PBE+D3 run on CaGeO3 perovskite [Pnma] finished: bulk modulus = 175 GPa [experiment: bulk modulus 198 GPa (perovskite, isotropic aggregate)]
r2SCAN+D4, Reuss's bound, as under hydrostatic pressure run on orthorhombic Y-124 (Ba2YCu4O8) [Cmmm] finished: bulk modulus = 115 GPa [experiment: bulk modulus 118 GPa (powder, neutron diffraction)]
vdW-DF2 run on AlB2-type scandium diboride finished: bulk modulus = 179 GPa [experiment: bulk modulus 196 GPa (powder, high-pressure X-ray diffraction)]
r2SCAN+D4 run on γ-TiAl [P4/mmm] finished: bulk modulus = 117 GPa [experiment: TiAl (γ, P4/mmm): bulk modulus 111 GPa]
B3LYP run on orthorhombic yttrium monoaluminate finished: bulk modulus = 201 GPa [experiment: bulk modulus 204 GPa (room-temperature measured value quoted from Poirier)]
AM05 run on bcc molybdenum finished: bulk modulus = 284 GPa [experiment: bulk modulus 260 GPa (bcc, 293 K, adiabatic)]
vdW-DF2 run on diaspore (aluminium oxide hydroxide) finished: bulk modulus = 130 GPa [experiment: bulk modulus 145.3 GPa (ultrasonics by Haussühl)]
r2SCAN, Reuss's bound, as under hydrostatic pressure run on bütschliite K2CaC2O6 finished: bulk modulus = 48 GPa [experiment: bulk modulus 48.8 GPa (single crystal, 298 K, single-crystal synchrotron XRD in helium to 6 GPa)]
PET-OMat, Reuss's bound at 300 K, on a structure that the potential relaxed and DFT didn't run on rutile germanium(IV) oxide [P42/mnm] finished: bulk modulus = 174 GPa [experiment: bulk modulus 258 GPa (rutile, K' assumed 7)]
r2SCAN+rVV10 run on smithsonite (zinc(II) carbonate) [R-3c] finished: bulk modulus = 142 GPa [experiment: bulk modulus 124 GPa]
B3LYP run on L12 Rh3Zr finished: bulk modulus = 211 GPa
r2SCAN+D3 run on rutile nickelous fluoride finished: bulk modulus = 129 GPa [experiment: bulk modulus 119 GPa]
r2SCAN0 run on rock salt europous oxide finished: bulk modulus = 100 GPa [experiment: bulk modulus 110 GPa]
r2SCAN+rVV10 run on TmPO4 [I41/amd] finished: bulk modulus = 171 GPa [experiment: bulk modulus 135 GPa (zircon, high-pressure powder XRD)]
B3LYP run on CsCl-type caesium bromide [Pm-3m] finished: bulk modulus = 12 GPa [experiment: bulk modulus 15.9 GPa (single crystal, 260 K, from single-crystal elastic constants)]
SCAN run on chalcopyrite ZnSnP2 [I-42d] finished: bulk modulus = 74 GPa [experiment: bulk modulus 69.4 GPa (chalcopyrite, 298 K)]